aluminium trifluoride (AlF<sub>3</sub>) (P6/mmm); r2SCAN+rVV10; mean atomic volume: 12.5 A^3/atom [measured: AlF3 (R-3c): volume = 10.92 Å³/atom (diffraction)]
NiCoY (Imma); r2SCAN meta-GGA; mean atomic volume: 15.3 A^3/atom
Ba2(BH4)P (R3m); r2SCAN meta-GGA; mean atomic volume: 18.7 A^3/atom
Rh6SiAsP (P3m1); r2SCAN meta-GGA; mean atomic volume: 14.6 A^3/atom
Be<sub>2</sub>Rh<sub>3</sub>Ge (P-3m1); r2SCAN meta-GGA; mean atomic volume: 11.7 A^3/atom
Ba<sub>2</sub>AsI (R-3m); r2SCAN meta-GGA; mean atomic volume: 42.3 A^3/atom
InAl3N4 (Pm); r2SCAN meta-GGA; mean atomic volume: 11.5 A^3/atom
Cs<sub>2</sub>CuS<sub>2</sub>H (P2<sub>1</sub>/m); r2SCAN+rVV10; mean atomic volume: 29.3 A^3/atom
zirconium(I) iodide (ZrI) (R-3m); optB86b-vdW; mean atomic volume: 28.9 A^3/atom
Ir<sub>3</sub>CsGe<sub>5</sub> (P6/mmm); r2SCAN+rVV10; mean atomic volume: 23.3 A^3/atom
AlTe<sub>2</sub> (C2/m); r2SCAN+rVV10; mean atomic volume: 31.8 A^3/atom
PtTe<sub>4</sub> (C2/m); r2SCAN+D4; mean atomic volume: 31.2 A^3/atom
ThCs<sub>2</sub>I<sub>6</sub> (Fm-3m); r2SCAN+rVV10; mean atomic volume: 47.3 A^3/atom
Tm2Ge2O7 (C2/m); r2SCAN meta-GGA; mean atomic volume: 13.6 A^3/atom [measured: Tm2Ge2O7 (P41212): volume = 12.78 Å³/atom (diffraction)]
AgYO<sub>2</sub> (R-3m); HSE06 hybrid DFT; mean atomic volume: 16.5 A^3/atom
CaFeIrSi2 (I-4m2); r2SCAN meta-GGA; mean atomic volume: 16.2 A^3/atom